DFT results

Q: What does PBE give for Bi substituting for Sr in PbSrTi2O6 (P4mm) (1 in 4) (remark: doubtful: the moment doesn't fit the electron count, so bands are partly filled on this k-mesh)?
A: The theoretical largest gap near E_F is 2.193 eV and the theoretical energy separation between the highest filled and lowest empty states is 0.000 eV.
As measured, Pb0.5Sr0.5TiO3 (alloy) has an optical gap of 3.55 eV (film).

Task: estimate the LDA result for a Cl atom occupying a Se lattice site (Cl_Se) (site 1 of 2) in 3R-molybdenum diselenide (7.14% Cl-doped, under -0.75% (0001) epitaxial strain).
Answer: theoretical largest gap near E_F 0.690 eV and theoretical energy separation between the highest filled and lowest empty states 0.000 eV
When MoSe2 (3-layer polytype, R3m) is measured, the optical gap is 1.4 eV (nanostructure, 2 layers, 4 K, photoluminescence).

Q: What does optB88-vdW give for ordered Cd0.5Zn0.5O (P3m1, no. 156)?
A: The theoretical largest gap near E_F is 0.352 eV and the theoretical energy separation between the highest filled and lowest empty states is 0.052 eV.

Task: estimate the HSE06@PBE result for ordered Mg0.375Zn0.625O (P3m1, no. 156).
Answer: theoretical largest gap near E_F 3.110 eV and theoretical energy separation between the highest filled and lowest empty states 3.110 eV

Task: estimate the PBE+D3 result for Mg3Cd2Zn3Se8 (Cmm2).
Answer: theoretical largest gap near E_F 1.711 eV and theoretical energy separation between the highest filled and lowest empty states 1.711 eV

Q: What does PBE+D3(BJ) give for a neutral O interstitial defect (O_i) in ordered WS1.5Se0.5 (P3m1, no. 156) (cell size N_atoms = 24)?
A: The theoretical largest gap near E_F is 0.661 eV and the theoretical energy separation between the highest filled and lowest empty states is 0.661 eV.

Q: What does HSE06@PBE give for demicheleite-(Br) (bismuth sulfobromide)?
A: The theoretical largest gap near E_F is 2.636 eV and the theoretical energy separation between the highest filled and lowest empty states is 2.636 eV.
Experiment gives it an optical gap of 1.96 eV (optical absorption).

Q: What does HSE06 give for ordered W0.5Mo0.5S0.75Se1.25 (P3m1, no. 156)?
A: The theoretical largest gap near E_F is 1.176 eV and the theoretical energy separation between the highest filled and lowest empty states is 1.176 eV.

Q: What does r²SCAN+D4 give for a neutral P self-interstitial (P_i) in ordered GaAs0.25P0.25Sb0.5 (Pm, no. 6) (cell size N_atoms = 32)?
A: The theoretical largest gap near E_F is 0.349 eV and the theoretical energy separation between the highest filled and lowest empty states is 0.349 eV.

Q: What does r²SCAN+D3(BJ) give for Au substituting for Cd in wurtzite CdS (P63mc) (1 in 18)?
A: The theoretical largest gap near E_F is 1.204 eV and the theoretical energy separation between the highest filled and lowest empty states is 0.000 eV.
In experiments on undoped CdS (P63mc), the band gap is 2.4 eV (295 K).

Task: estimate the HSE06@PBE result for neutral Si on the Ge site (Si_Ge) (site 1 of 2) in ordered Ge0.25Si0.75 (R3m, no. 160) (cell size N_atoms = 32).
Answer: theoretical largest gap near E_F 1.117 eV and theoretical energy separation between the highest filled and lowest empty states 1.117 eV

Task: estimate the HSE06@PBE result for marcasite-type RuAs2 (Pnnm) (remark: doubtful).
Answer: theoretical largest gap near E_F 0.934 eV and theoretical energy separation between the highest filled and lowest empty states 0.934 eV
Measurements on RuAs2 (Pnnm) find an optical gap of 0.8 eV (300 K, direct, approximate).